When Ag$_2$CdSnSTe$_3$ (space group P1, no. 1) is calculated with DFT-PBEsol, the energy relative to the Cm order with 67% unlike pairs is -3.706 meV/atom.
We ran hybrid DFT (HSE06) on Sr$_2$CuH$_6$ (space group P$\bar{3}$m1, no. 164) and found that its calculated band gap is 0.00 eV.
When Mg$_4$Ta$_4$FeRu$_3$Ni$_4$ (space group P$\bar{4}$3m, no. 215) is calculated with PET-OMat-S (machine-learned potential), the volume is 14.6 Å³/atom.
When Sr$_2$ZrO$_2$Se$_2$ (space group I4/mmm, no. 139) (lattice fixed to that of Sr$_2$ZrO$_2$S$_2$) is calculated with DFT (LDA), the calculated band gap is 1.32 eV.
When Mn$_2$NiMoO$_6$ (space group R3, no. 146) is calculated with AM05, the calculated band gap is 0.00 eV.
We ran DFT-PBEsol on In$_2$Al$_3$P$_5$ (space group R3m, no. 160) (under biaxial strain of +2% in the (0001) plane) and found that its hole mass (harmonic mean over directions) is 0.287 m_e, its energy relative to the unstrained cell is 8.765 meV/atom and its mean in-plane stress, positive in tension is 3.084 GPa.
When MgPb$_4$SSe$_4$ (space group I4/m, no. 87) (external pressure of 6 GPa) is calculated with hybrid DFT (HSE06), the lattice constant a is 9.165 Å, the lattice constant c is 5.895 Å, the density is 8.055 g/cm³, the mean distance to the nearest neighbour is 2.743 Å, the shortest distance from Pb to its first shell of neighbours is 2.825 Å and the longest distance from Pb to its first shell of neighbours is 3.094 Å.
We ran OFR2 on Sr$_2$TaZrO$_6$ (space group R$\bar{3}$, no. 148) and found that its volume is 13.4 Å³/atom.
When Ag2Pd2SbAs (space group P4mm) (on the lattice of Rh2Pd2SbAs) is calculated with hybrid DFT (HSE06), the density of states within about 0.2 eV of the Fermi level is 0.367 states/eV per atom.
When Zr$_8$W (space group I4/mmm, no. 139) is calculated with PET-OMAD-S (machine-learned potential) (remark: without LO-TO splitting), the top optical phonon is 176 cm-1.
We ran hybrid DFT (HSE06) on MgGa2SiN4 (space group I-42m) and found that its calculated band gap is 4.21 eV.
We ran hybrid DFT (HSE06) on ScC2 (space group C2/m) (remark: doubtful: it includes the strain energy of another functional's geometry) and found that its energy of formation is -0.35 eV/atom.
When Ga$_2$AlSb$_3$ (space group F222, no. 22) is calculated with DFT (r2SCAN), the density of states within about 0.2 eV of the Fermi level is 0.340 states/eV per atom.
When Sr$_2$AgBi (space group P4/mmm, no. 123) (relaxed from P4/mmm polymorph 1) is calculated with RPA@r2SCAN, the energy of formation is -0.57 eV/atom.
When Ni$_8$AuPdSn$_2$ (space group P3m1, no. 156) is calculated with MACE-MPA-0 (machine-learned potential), the volume is 13.4 Å³/atom.
We ran DFT-PBEsol on La2Au6In (space group Fm-3m) and found that its energy of formation is -0.54 eV/atom.
When UAsTe (space group P4/nmm) (+3% biaxial strain in the (001) plane) is calculated with MS0, the density of states within about 0.2 eV of the Fermi level is 1.039 states/eV per atom, the spin polarisation near the Fermi level is 82.30 %, the largest spin moment on one atom is 2.351 μB, the energy relative to the unstrained cell is 14.94 meV/atom and the mean in-plane stress, positive in tension is 3.251 GPa. Measurements on unstrained UAsTe (I4/mmm) find an ordered moment of 1.59 μB (for U, 4.2 K, neutron powder diffraction).
We ran hybrid DFT (HSE06) on Ti$_7$Pb$_4$ (space group R$\bar{3}$m, no. 166) and found that its density of states within about 0.4 eV of the Fermi level is 0.670 states/eV per atom.
When BaPbNCl (space group Pmm2, no. 25) (external pressure of 6 GPa) is calculated with DFT (r2SCAN), the volume is 24.0 Å³/atom.
We ran DFT-PBEsol on ScAuIn (space group P$\bar{6}$2m, no. 189) and found that its bulk modulus is 106 GPa.
We ran PET-OMat-S (machine-learned potential) on Hf$_4$AgIn$_3$ (space group I4/mmm, no. 139) (under biaxial strain of +2% in the (100) plane) and found that its energy relative to the unstrained cell is 5.244 meV/atom and its mean in-plane stress, positive in tension is 1.923 GPa.
We ran optB88-vdW on CdI2-type SiS$_2$ (space group P$\bar{3}$m1, no. 164) and found that its elastic constant C33 is 40.27 GPa, its elastic constant C44 is 11.55 GPa and its Poisson's ratio (Hill average) is 0.225.
We ran PBEsol+DMFT on CrFBr$_2$ (space group Immm, no. 71) (lattice fixed to that of CrFCl$_2$) and found that its largest lasting moment of a d shell in the paramagnet is 3.036 μB and its largest instantaneous moment of a d shell is 3.191 μB.
We ran DFT-PBEsol on Co7Ag (space group Fmm2) (+3% biaxial strain in the (001) plane) and found that its density of states within about 0.2 eV of the Fermi level is 1.021 states/eV per atom, its spin polarisation near the Fermi level is -70.09 %, its largest spin moment on one atom is 1.670 μB and its mean in-plane stress, positive in tension is 9.706 GPa.